Computed values

* monoclinic Nd₂Si₂O₇ (space group C2/m): HSE06 lattice thermal conductivity along a at 300 K by the Boltzmann equation in HSE06 8.12 W/(m K), lattice thermal conductivity along b at 300 K by the Boltzmann equation in HSE06 4.04 W/(m K), lattice thermal conductivity along c at 300 K by the Boltzmann equation in HSE06 5.80 W/(m K), free path beyond which half of the heat is carried at 300 K by the Boltzmann equation in HSE06 21.8 nm, mean lattice thermal conductivity with one isotope of each element at 300 K by the Boltzmann equation in HSE06 6.03 W/(m K), share of the heat-carrying phonons' scattering that is by four-phonon collisions at 300 K by the Boltzmann equation in HSE06 14.4 % [lab value: Nd2Si2O7 (P41): thermal conductivity 1.2 W/(m K) (polycrystal, 295 K, steady-state thermoreflectance)]
* orthorhombic scandium germanide (ScGe₂) (space group Cmcm), (101) slab: r2SCAN surface energy 1.1 J/m²